Compound & Symmetry & System & Functional & Result & experiment \\
\hline
orthorhombic tridymite (silicon dioxide) & C222$_1$, orthorhombic & +1% biaxial strain in the (001) plane & Vashishta (force field) & mean atomic volume 15 Å³/atom & unstrained SiO2 (C2221): volume = 15.08 Å³/atom (diffraction) \\
trigonal ZnCdTe$_2$ & P3m1, trigonal & - & TPSS & average electron effective mass 0.10 m_e & - \\